DFT-PBEsol predicts that NbTiCN (P3m1) has a formation energy of -0.90 eV/atom.
DFT-PBEsol predicts that MgZn$_{2}$Se$_{3}$ (magnesium zinc selenide) (I$\bar{4}$m2) has an elastic constant C13 of 49.07 GPa, an elastic constant C33 of 79.17 GPa, an elastic constant C44 of 30.25 GPa, a Poisson's ratio (Hill average) of 0.329, a longitudinal speed of sound in a polycrystal of 4.396 km/s and a transverse speed of sound in a polycrystal of 2.220 km/s.
rigid-ion Morse (force field) predicts that tetragonal zirconium dioxide (+2% biaxial strain in the (001) plane) (remark: doubtful) has a volume of 11.4 Å³/atom. When unstrained ZrO2 (P42/nmc) is measured, the volume is 11.16 Å³/atom (diffraction).
DFT-r2SCAN gives rocksalt tantalum monocarbide (Fm$\bar{3}$m) (-1.6% biaxial strain in the (001) plane) a volume of 10.8 Å³/atom. Measurements on unstrained TaC (Fm-3m) find a volume of 11.04 Å³/atom (diffraction).
DFT-PBEsol gives LiCu2Ge (Fm-3m) a density of states within about 0.2 eV of the Fermi level of 0.231 states/eV per atom, a mean Fermi velocity of 10.79 10⁵ m/s, a shear modulus (Hill average) of 46.04 GPa, a Young's modulus (Hill average) of 120.5 GPa, an elastic constant C11 of 126.0 GPa and an elastic constant C12 of 93.93 GPa.
DFT-PBEsol gives aluminum antimonide (at 6 GPa) (remark: doubtful) a mean linear thermal expansion coefficient at 300 K of -0.771 10⁻⁶/K and a mean Grüneisen parameter at 300 K of -0.132. Experimentally, AlSb (F-43m) at ambient pressure has a Grüneisen parameter of 0.6 (high-temperature value, thermal expansion). Experimentally, AlSb (sphalerite, F-43m) at ambient pressure has a linear thermal expansion coefficient of 4.2 10⁻⁶/K (300 K).
DFT-r2SCAN gives Si2GeSn (P-4m2) a lattice constant a of 4.081 Å, a lattice constant c of 5.801 Å, a density of 4.254 g/cm³, a mean distance to the nearest neighbour of 2.474 Å, a shortest distance from Si to its first shell of neighbours of 2.443 Å and a longest distance from Si to its first shell of neighbours of 2.567 Å.
PET-OMat-S (machine-learned potential) predicts that InGaNAs (R3m) has an elastic constant C44 of 25.85 GPa, a Poisson's ratio (Hill average) of 0.397, a Vickers hardness (empirical estimate) of 2.223 GPa, a longitudinal speed of sound in a polycrystal of 3.845 km/s, a transverse speed of sound in a polycrystal of 1.591 km/s and an elastic Debye temperature of 199.0 K.
DFT-r2SCAN gives NaAgCl$_{2}$ (sodium silver chloride) (P4/mmm) (remark: doubtful: it includes the strain energy of another functional's geometry) an energy of mixing from AgCl and NaCl in the Fm-3m structure of -2.282 meV/atom.
DFT-PBEsol predicts that omeiite (OsAs$_{2}$) (Pnnm) has a hole mass (harmonic mean over directions) of 1.146 m_e, a shear modulus (Hill average) of 127.8 GPa, a Young's modulus (Hill average) of 311.9 GPa, a Poisson's ratio (Hill average) of 0.221 and a longitudinal speed of sound in a polycrystal of 5.652 km/s.
SevenNet-0 (machine-learned potential) predicts that ordered ZnS$_{0.5}$Se$_{0.5}$ (P3m1) (+1.6% biaxial strain in the (0001) plane, other dimensions held) (remark: without LO-TO splitting) has a highest zone-center phonon of 253 cm-1.
DFT-PBEsol predicts that TaMo$_{2}$ intermetallic (Fmmm) has a transverse speed of sound in a polycrystal of 2.896 km/s and an elastic Debye temperature of 382.9 K.
DFT-r2SCAN gives TiNb2CN2 (I4/mmm) a density of 7.127 g/cm³, a mean distance to the nearest neighbour of 2.126 Å, a lattice constant a of 3.094 Å, a lattice constant c of 13.32 Å and a mean distance from the Ti site to its 6 nearest neighbours of 2.199 Å.
PBEsol on HSE06 bands + spin-orbit coupling predicts that Sc$_{2}$InN$_{3}$ (scandium indium nitride) (P$\bar{3}$m1) has an electron mobility at 300 K (mean over directions) of 193.6 cm²/(V s), an electron mobility at 300 K (in the basal plane) of 201.6 cm²/(V s), an electron mobility at 300 K (along c) of 177.7 cm²/(V s), a hole mobility at 300 K (mean over directions) of 197.5 cm²/(V s), a hole mobility at 300 K (in the basal plane) of 240.4 cm²/(V s) and a hole mobility at 300 K (along c) of 111.7 cm²/(V s).
DFT-PBEsol gives cubic diamond (carbon) (+2% biaxial strain in the (001) plane) an electron effective mass of 0.39 m_e. As measured, unstrained C (diamond, Fd-3m) has an electron mass of 0.386 m_e (single crystal, conductivity, time-resolved cyclotron resonance).
DFT-PBEsol predicts that zinc-blende InSb (F-43m) has a volume of 34.7 Å³/atom. In the lab, it shows a volume of 33.98 Å³/atom (diffraction).
DFT-PBEsol predicts that NiAl$_{5}$ intermetallic (P4/mmm) has a density of states within about 0.2 eV of the Fermi level of 0.384 states/eV per atom.
DFT-PBEsol gives LuPd2Sn (Fm-3m) a bulk modulus of 133 GPa.
SCAN gives AlBNAs (R3m) (-3% uniaxial strain along [0001]) a calculated smallest direct gap of 1.319 eV.
DFT (LDA) gives CsCl-type RuGa a volume of 13.0 Å³/atom. Measurements on it find a volume of 13.64 Å³/atom (diffraction).
DFT-PBEsol gives BaHgO$_{2}$ (barium mercury oxide) (R$\bar{3}$m) (-1% biaxial strain in the (0001) plane) a bulk modulus of 55 GPa.
MACE-MPA-0 (machine-learned potential) gives cubic ReO3 (Pm-3m) (at 20 GPa) a lowest optical phonon at the zone centre (negative if imaginary) of 247.9 cm⁻¹.
DFT-PBEsol predicts that gallium(III) phosphide has a volume of 20.1 Å³/atom. Experiment gives it a volume of 20.24 Å³/atom (diffraction).
DFT-PBEsol predicts that W$_{7}$Nb intermetallic (Pm$\bar{3}$) (remark: doubtful) has a resistivity at 300 K of 21.3 μΩ cm.